DFT results

Within DFT-PBEsol, ordered Ba$_{0.5}$Sr$_{0.5}$TiO$_3$ (space group R3m, no. 160) is found to have a minimum optical phonon frequency ω$_{min}$ at the Γ point (imaginary modes negative) of 84.19 1/cm, an average electronic part of the relative permittivity of 6.196, an orientationally averaged refractive index in the long-wavelength limit of 2.489 and a linear birefringence (e-ray index minus o-ray index) of -0.049. In experiments on Ba0.5Sr0.5TiO3 (alloy, Pm-3m), the electronic permittivity is 5.37 (298 K, square of refractive index, film deposited at 0% OMR, refractive index squared) and the refractive index is 2.45 (film, at 470 nm, 298 K).

Sr3Mn2WO9 (space group P63mc) was studied in PBE+U, where its maximum spin magnetic moment on a single atom equals 4.360 Bohr magnetons.

zirconium(IV) carbide (ZrC) (space group P6$_3$/mmc, no. 194) (10 GPa) was studied in r2SCAN+rVV10+SOC, where its electronic DOS g(E$_F$) equals 0.141 states/eV per atom.

Within DFT-PBE, a sheet of MoTe2 (+1% biaxial strain in its plane) (remark: without LO-TO splitting) is found to have an ω$_{max}$(Γ) of 282 1/cm.

Rb2ThF6 (space group No. 189) was studied in SevenNet-0 (machine-learned potential), where its stiffness matrix element C44 equals 12.86 GPa, its Poisson's ratio (Hill) equals 0.318, its longitudinal sound velocity v$_l$ (polycrystalline) equals 3.491 km s⁻¹, its transverse elastic wave velocity in the polycrystal equals 1.803 km s⁻¹ and its Debye temperature derived from elastic moduli equals 228.8 K.

Within DFT-r2SCAN, ordered In$_{0.5}$Al$_{0.5}$N (space group P3m1, no. 156) is found to have a minimum optical phonon frequency ω$_{min}$ at the Γ point (imaginary modes negative) of 151.2 1/cm, an average electronic part of the relative permittivity of 5.610 and an orientationally averaged refractive index in the long-wavelength limit of 2.369.

Within CHGNet 0.3.0 (machine-learned potential), TiW (space group Cmmm) (remark: without LO-TO splitting) is found to have an ω$_{max}$(Γ) of 175 1/cm.

Within HSE06@PBE, dipotassium hexabromorhenate (K$_2$ReBr$_6$) (space group Fm$\bar{3}$m, no. 225) (at the lattice parameters of K$_2$ReCl$_6$) is found to have a calculated E$_{gap}$ of 2.20 eV.

Within DFT-PBE, Hg3Zn2Se2Te3 (space group R3m) is found to have a unit-cell parameter a of 4.452 angstrom, a c-axis length of 54.80 angstrom, a crystallographic density D$_x$ of 6.743 g/cc, a nearest-neighbor distance averaged over all atoms of 2.672 angstrom, a shortest Se–X distance (X in the first shell) of 2.484 angstrom and a distance from Se to its farthest first-shell neighbor of 2.728 angstrom.

ordered Ta$_{0.5}$Nb$_{0.5}$S$_2$ (space group P$\bar{6}$m2, no. 187) was studied in LAK, where its N(E) within ~0.2 eV of E$_F$ equals 0.779 states/eV per atom.

Within DFT-PBE, ordered Ta$_{0.5}$Nb$_{0.5}$N (space group Amm2, no. 38) is found to have a volume of 10.7 A^3/atom.

Within DFT-PBE, Co3NiSi8 (space group C2/m) is found to have a N(E) within ~0.4 eV of E$_F$ of 0.265 states/eV per atom.

Within DFT-PBEsol, SnGeSi (space group Imm2, no. 44) (-0.8% (100) biaxial strain) is found to have a N(E) within ~0.2 eV of E$_F$ of 0.075 states/eV per atom, an elastic strain energy of 1.362 meV atom⁻¹ and a mean in-plane normal stress in the tension-positive convention of -1.056 GPa.

LaPd$_5$ intermetallic (space group P6/mmm, no. 191) (under biaxial strain of +3% in the (0001) plane, other dimensions fixed) was studied in SCAN, where its N(E) within ~0.2 eV of E$_F$ equals 0.838 states/eV per atom, its elastic strain energy equals 29.79 meV atom⁻¹ and its mean in-plane normal stress in the tension-positive convention equals 8.000 GPa.

zirconium monosilicide (ZrSi) (space group Cmcm, no. 63) was studied in PET-OMat-S (machine-learned potential), where its volume equals 20.8 A^3/atom. When it is measured, the volume is 17.49 Å³/atom (diffraction).

SnSiO4 (space group Cmmm) (-1% uniaxial strain along [001]) was studied in HSE06@PBE, where its calculated direct gap E$_g$,dir equals 3.714 eV.

Within SevenNet-0+D3(BJ) (machine-learned potential), HfGeO4 (space group C2/m) is found to have a minimum optical phonon frequency ω$_{min}$ at the Γ point (imaginary modes negative) of 81.13 1/cm.

TiNbGe2Si2 (space group F222) (+2% uniaxial strain along [010], other dimensions held) was studied in DFT-PBEsol, where its N(E) within ~0.2 eV of E$_F$ equals 0.294 states/eV per atom, its elastic strain energy equals 5.370 meV atom⁻¹ and its uniaxial stress σ (positive in tension) equals 5.570 GPa.

HgZrO2Se (space group P4/mmm) was studied in DFT-PBE, where its calculated E$_{gap}$ equals 0.00 eV.

Within DFT-PBE, orthorhombic barium metatitanate is found to have a calculated direct gap E$_g$,dir of 2.326 eV. In the lab, BaTiO3 (tetragonal, P4mm) shows a smallest direct gap of 3.05 eV (single crystal, 298 K, from k^2 extrapolation, optical absorption edge).

ordered AlP$_{0.5}$As$_{0.5}$ (space group F$\bar{4}$3m, no. 216) was studied in DFT-PBEsol, where its hole eff. mass (directional harmonic avg.) equals 0.277 m_0 and its relative energy vs. P$\bar{4}$m2 ordering equals 1.514 meV atom⁻¹.

Within PET-OMat-S (machine-learned potential), ordered Ge$_{0.25}$Si$_{0.75}$O$_2$ (space group P3, no. 143) (+2% (10$\bar{1}$0) biaxial strain) is found to have a volume of 17.2 A^3/atom.

Within DFT-PBE, ordered PbSnSTe$_{0.5}$Se$_{0.5}$ (space group Pmm2, no. 25) (+3% (001) biaxial strain) is found to have an elastic strain energy of 11.70 meV atom⁻¹ and a mean in-plane normal stress in the tension-positive convention of 2.027 GPa.

Within PET-OMAD-S (machine-learned potential), GaIn$_2$PSb$_2$ (space group I$\bar{4}$m2, no. 119) (+2% uniaxial deformation along [001]) is found to have an elastic strain energy of 1.620 meV atom⁻¹ and a uniaxial stress σ (positive in tension) of 0.905 GPa.

Within DFT (LDA), an ultrathin sheet of titanium(IV) telluride (TiTe$_2$) (remark: doubtful) is found to have a N(E) within ~0.2 eV of E$_F$ of 0.486 states/eV per atom.

Al3V2As3 (space group R32) was studied in PET-OMat-S (machine-learned potential), where its stiffness matrix element C44 equals 50.71 GPa, its Poisson's ratio (Hill) equals 0.338, its longitudinal sound velocity v$_l$ (polycrystalline) equals 4.954 km s⁻¹, its transverse elastic wave velocity in the polycrystal equals 2.450 km s⁻¹ and its Debye temperature derived from elastic moduli equals 325.7 K.

Within DFT-PBEsol, Y2PtPdBi2 (space group R3m) is found to have a unit-cell parameter a of 4.696 angstrom, a c-axis length of 22.96 angstrom, a crystallographic density D$_x$ of 10.19 g/cc and a nearest-neighbor distance averaged over all atoms of 2.864 angstrom.

Within DFT-PBE, L21 Zn$_2$AgAu (+1.6% (001) biaxial strain) is found to have a calculated E$_{gap}$ of 0.00 eV.

the sodium gold bromide NaAuBr$_3$ (space group C2/m, no. 12) was studied in optB88-vdW, where its calculated E$_{gap}$ equals 0.37 eV.

Within DFT-PBE, Sc$_2$CoGa$_8$ intermetallic (space group P4/mmm, no. 123) is found to have a heat of formation of -0.46 eV per atom.

Within MACE-MPA-0 (machine-learned potential), SnGe$_2$STe$_2$ (space group Cm, no. 8) (under uniaxial strain of +2% in the [010] direction, other dimensions fixed) is found to have an elastic strain energy of 2.218 meV atom⁻¹ and a uniaxial stress σ (positive in tension) of 1.253 GPa.

Zn$_3$Cd$_3$SSe$_5$ (space group P3m1, no. 156) was studied in DFT-PBEsol, where its hole eff. mass (directional harmonic avg.) equals 0.243 m_0.